Calculations on Nb (space group Im-3m, cubic) (at 1.5 GPa) with GGA-PBE yield a density of states within about 0.2 eV of the Fermi level of 1.536 states/eV per atom and a mean Fermi velocity of 5.553 10⁵ m/s. With GGA-PBEsol, we obtain for Sn<sub>2</sub>GeSi (space group P-4m2, tetragonal) ([001] axis strained uniaxially by +1%) (remark: doubtful) a uniaxial stress, positive in tension of 0.590 GPa. With GGA-PBEsol, we obtain for K<sub>2</sub>AuP (space group Cmcm, orthorhombic) (at the lattice parameters of K<sub>2</sub>AgP) a mean distance to the nearest neighbour of 2.850 Å and a mean distance from the Au site to its 2 nearest neighbours of 2.401 Å. As measured, OsO2 (P42/mnm) has a resistivity of 60 μΩ cm (300 K) and a resistivity of 30.7 μΩ cm (295 K). Calculations on OsO2 (space group P42/mnm) with GGA-PBEsol yield a resistivity from phonons at 300 K (in the basal plane) of 29.28 μΩ cm, a resistivity from phonons at 300 K (along c) of 33.85 μΩ cm, an electron-phonon coupling constant λ of 0.529 and an electrons' mean free path at 300 K of 6.621 nm. With PBE+rVV10L, we obtain for YGa<sub>2</sub> (space group P6/mmm, hexagonal) a density of states within about 0.2 eV of the Fermi level of 0.418 states/eV per atom and a mean Fermi velocity of 6.341 10⁵ m/s. In experiments on SiC (F-43m), the formation enthalpy is -65.3 kJ/mol (cubic, beta, 298.15 K). With GGA-PBE, we obtain for beta-SiC a formation energy of -0.27 eV per atom. Calculations on Cd<sub>3</sub>HgS<sub>4</sub> (space group P-4m2, tetragonal) with GGA-PBE yield a computed smallest direct gap of 0.548 eV. Calculations on CaCdC<sub>2</sub>O<sub>6</sub> (space group R-3, rhombohedral) with PET-OMat-S (machine-learned potential) yield a volume of 12.4 Å³ per atom. As measured, MgB2 (P6/mmm) at ambient pressure has a resistivity of 14.4 μΩ cm (polycrystal, 300 K, fully dense, minor MgO, four-probe). Calculations on AlB2-type MgB<sub>2</sub> (space group P6/mmm, hexagonal) (at 5 GPa) with GGA-PBEsol yield a resistivity at 300 K of 5.2 μΩ cm. With HSE06+D3(BJ), we obtain for Sn<sub>3</sub>PbO<sub>8</sub> (space group Immm, orthorhombic) (remark: doubtful: it includes the strain energy of another functional's geometry) an energy of mixing from PbO2 and SnO2 in the P42/mnm structure of 12.48 meV/atom. With GGA-PBEsol, we obtain for rock-salt TiC (space group Fm-3m) (-1.6% biaxial strain in the (001) plane) a density of states within about 0.2 eV of the Fermi level of 0.147 states/eV per atom, a Drude plasma energy (mean over directions) of 3.656 eV, a Drude plasma energy (in the basal plane) of 3.670 eV, a Drude plasma energy (along c) of 3.628 eV, a resistivity times mean free path, ρλ (mean over directions) of 22.96 10⁻¹⁶ Ω m² and a resistivity times mean free path, ρλ (in the basal plane) of 23.04 10⁻¹⁶ Ω m². Calculations on YAlN<sub>2</sub> (space group P3m1, trigonal) with DFT-LDA yield a volume of 13.8 Å³ per atom. Calculations on SrAlGeH (space group P3m1, trigonal) with GGA-PBEsol yield a bulk modulus of 52 GPa. With TPSS, we obtain for CsICl2 (space group R-3m) a hole mass (harmonic mean over directions) of 1.521 m_e. Calculations on hcp Sc (space group P63/mmc) with GGA-PBE yield a lowest optical phonon at the zone centre (negative if imaginary) of 131.5 cm⁻¹. With GGA-PBEsol, we obtain for WNbAlC (space group P-6m2, hexagonal) a density of 9.594 g/cm³, a mean distance to the nearest neighbour of 2.298 Å, a lattice constant a of 3.043 Å, a lattice constant c of 13.63 Å and a mean distance from the W site to its 3 nearest neighbours of 2.108 Å.